1. Tl3BiTe3 (R3c, no. 161): HSE06 calculated E_gap 1.0 eV
2. AgCoCl2 (P-3m1, no. 164): HSE06 calculated E_gap 1.3 eV
3. GaCr2AsO8 (Imm2, no. 44): r²SCAN calculated E_gap 0.0 eV
4. Li2In3 (P4/m): PBEsol calculated E_gap 0.0 eV
5. ordered BeIn1.25Al0.75S4 (P-1, no. 2): r2SCANh calculated E_gap 2.7 eV
6. K2SnSe2 (Pnma, no. 62): r²SCAN calculated E_gap 0.5 eV
7. SrSiP2 (I-42d, no. 122): r2SCANh calculated E_gap 2.0 eV
8. BaSi2S5 (C2, no. 5): HSE06 calculated E_gap 3.6 eV
9. RbInTe3 (P21/c): HSE06 calculated E_gap 1.7 eV
10. GaS (R-3m): HSE06 calculated E_gap 2.4 eV; vs lab value: GaS (3-layer polytype, R-3m): band gap 2.55 eV (film, room-temperature photoluminescence)
11. LiBaScP2 (I-4m2, no. 119): HSEsol calculated E_gap 1.3 eV
12. Hg2Nb2O7 pyrochlore: r²SCAN calculated E_gap 1.0 eV; vs lab value: band gap 1.8 eV
13. AgAs2O6 (C2/m): r²SCAN calculated E_gap 0.6 eV
14. TiInB (R-3m, no. 166): r²SCAN calculated E_gap 0.0 eV
15. CuAu-ordered CuInTe2 (P-4m2, no. 115): r²SCAN calculated E_gap 0.3 eV; vs lab value: CuInTe2 (I-42d): band gap 0.95 eV
16. ZrSnO4 (P2/c): HSE06 calculated E_gap 5.2 eV
17. Co11VO16 (R-3m): r2SCAN+U calculated E_gap 1.3 eV
18. AgHgSBr (Pmma, no. 51): HSE06 calculated E_gap 2.4 eV
19. CaCoRu2Si2 (Cmmm): r²SCAN calculated E_gap 0.0 eV
20. thenardite-type Cd2SiO4: HSE06 calculated E_gap 3.2 eV
21. Li2CaSiO4 (I-42m): DD-r2SCANH calculated E_gap 9.3 eV
22. Zr(OH)4 (Cmmm, no. 65): HSE06 calculated E_gap 3.9 eV; vs lab value: Zr(OH)4 (phase not stated): optical gap 2.75 eV (indirect, outer layer of anodic film on Zr, photocurrent spectroscopy)
23. Cu2CoI4 (I-42m, no. 121): HSE06 calculated E_gap 2.5 eV
24. alpha-KNO3 (Pnma): r2SCAN+rVV10 calculated E_gap 3.5 eV
25. Li2PtO3 (C2/m, no. 12): r2SCANh calculated E_gap 3.4 eV; vs lab value: band gap 2.3 eV (UV-visible reflectance)
26. Ag3BiS2Br2 (R-3m): r2SCAN+rVV10 calculated E_gap 0.8 eV
27. Cs5TaS4Cl2 (Pmmn, no. 59): HSE06 calculated E_gap 3.8 eV
28. Au2S (Pn-3m, no. 224): HSEsol calculated E_gap 2.7 eV
29. CsCl-type CsI: HSE06 calculated E_gap 4.8 eV; vs lab value: band gap 6.2 eV
30. inverse spinel CuFe2O4 (Imma, no. 74): HSE06 calculated E_gap 2.6 eV
31. GdAc2O4Cl (P4/mmm, no. 123): r2SCAN+rVV10 calculated E_gap 2.4 eV
32. RbSb2O3Br (Fmm2, no. 42): r²SCAN calculated E_gap 3.5 eV